2H delafossite CuInO$_{2}$, -0.8% (11$\bar{2}$0) biaxial strain | DFT-LDA | calculated direct band gap: 0.736 eV
monoclinic Y$_{6}$ScAlN$_{8}$ in C2/m, -1% axial strain in the [001] direction | DFT (PBEsol) (remark: doubtful: the gap is so narrow that the bands may be crossed or inverted) | calculated direct band gap: 0.414 eV
ordered PtSe$_{0.25}$S$_{1.75}$, two-dimensional crystal | r2SCAN meta-GGA | calculated direct band gap: 2.105 eV
MgZnO2 in Pmm2 | PBE0@PBE | calculated direct band gap: 4.816 eV; vs lab value: MgZnO2 (alloy, P63mc): band gap = 4.5 eV (film)
tetragonal HfZrSi$_{2}$O$_{8}$ in I$\bar{4}$m2 | mBJ | calculated direct band gap: 6.265 eV
trigonal BaSr$_{2}$O$_{3}$ in P$\bar{3}$m1 | AM05 | calculated direct band gap: 2.747 eV
GaB3N2As2 in Pmm2, at 4 GPa | DFT (PBEsol) | calculated direct band gap: 0.793 eV
trigonal In$_{2}$GaP$_{3}$ in P3m1 | revTPSS | calculated direct band gap: 0.631 eV
thortveitite-type Mg$_{2}$As$_{2}$O$_{7}$, uniaxially strained by +2% along [100], zero transverse strain | HSE06@PBE | calculated direct band gap: 4.838 eV
hexagonal ordered W$_{0.5}$Mo$_{0.5}$Te$_{2}$ in P$\bar{6}$m2, +0.5% (0001) biaxial strain | HSE06@PBE | calculated direct band gap: 1.421 eV
monoclinic GaAl$_{3}$Sb$_{2}$As$_{2}$ in Pm | HSE06@PBE | calculated direct band gap: 0.999 eV
rock salt RbH in Fm$\bar{3}$m | HSE06 hybrid DFT | calculated direct band gap: 3.918 eV; vs lab value: optical gap = 4.91 eV (at an unstated temperature, by optical transmission)
trigonal ordered In$_{0.25}$Ga$_{0.75}$S in P3m1 | DFT (PBEsol) | calculated direct band gap: 1.136 eV
orthorhombic BeCd$_{2}$PbSe$_{4}$ in Pmm2, constrained to the BeCd$_{2}$HgSe$_{4}$ lattice | HSE06@PBE | calculated direct band gap: 1.970 eV
BiSbSe$_{3}$, two-dimensional crystal, biaxial strain ε$_{∥}$ = +2% | HSEsol | calculated direct band gap: 1.137 eV
rhombohedral ordered Sc$_{0.8}$In$_{0.2}$N in R$\bar{3}$m, -1.6% (0001) biaxial strain | DFT (PBEsol) | calculated direct band gap: 1.227 eV
trigonal In$_{4}$TeSe$_{2}$S in P3m1 | HSE06 hybrid DFT | calculated direct band gap: 0.980 eV
orthorhombic Cs$_{2}$PtH$_{3}$F$_{3}$ in Fmm2 | DFT (PBEsol) | calculated direct band gap: 2.841 eV
layered LiNbO$_{2}$, +2% (11$\bar{2}$0) biaxial strain | GW (G0W0 from PBE) | calculated direct band gap: 2.246 eV
orthorhombic BiSeI in Pnma, constrained to the BiSI lattice | HSE06@PBE | calculated direct band gap: 2.172 eV; vs lab value: BiSeI (Pnma): smallest direct gap = 1.39 eV (film, room-temperature photoluminescence peak)
orthorhombic Li$_{2}$CrO$_{4}$ in Cmcm | HSEsol | calculated direct band gap: 3.703 eV
tetragonal perovskite BaTiO$_{3}$ | HSE06 hybrid DFT | calculated direct band gap: 3.766 eV; vs lab value: smallest direct gap = 3.05 eV (tetragonal, single crystal, 298 K, from k^2 extrapolation, optical absorption edge)
GeBrI, two-dimensional crystal, biaxial strain ε$_{∥}$ = +1.5% | HSE06@PBE | calculated direct band gap: 3.515 eV
monoclinic Ti$_{3}$GeO$_{8}$ in Pm | HSE06 hybrid DFT | calculated direct band gap: 4.877 eV